First-principles data

PbV2O6 (C2/m); r²SCAN+rVV10; volume 13 Å³ per atom
Ba2(CN2)Br2 (C2/m); DFT (r2SCAN); volume 27 Å³ per atom
AlSr₂SbO₆ (I4/m, No. 87); DFT (r2SCAN); volume 12 Å³ per atom
potassium bromide (P6₃/mmc, No. 194), no spin; DFT (r2SCAN); volume 45 Å³ per atom; vs experiment: KBr (Fm-3m): volume 35.69 Å³/atom (diffraction)
sodium iodide (P6₃/mmc, No. 194); r²SCAN+rVV10; volume 33 Å³ per atom; vs experiment: NaI (Fm-3m): volume 33.90 Å³/atom (diffraction)
Tc2BeB (Amm2); DFT (r2SCAN); volume 10 Å³ per atom
Pd3In (Pmma); DFT (LDA); volume 15 Å³ per atom
TlIn2Br3 (Cmcm); optB86b-vdW; volume 32 Å³ per atom
Pt₂SrBaC₆ (P6mm, No. 183); DFT (r2SCAN); volume 16 Å³ per atom
RuAsP (P2/m); DFT (r2SCAN); volume 16 Å³ per atom
ordered GaI₀.₅Br₀.₅ (Amm2, No. 38); r²SCAN+D4; volume 30 Å³ per atom
LuRh3H4 (Pm-3m); DFT-PBE; volume 9 Å³ per atom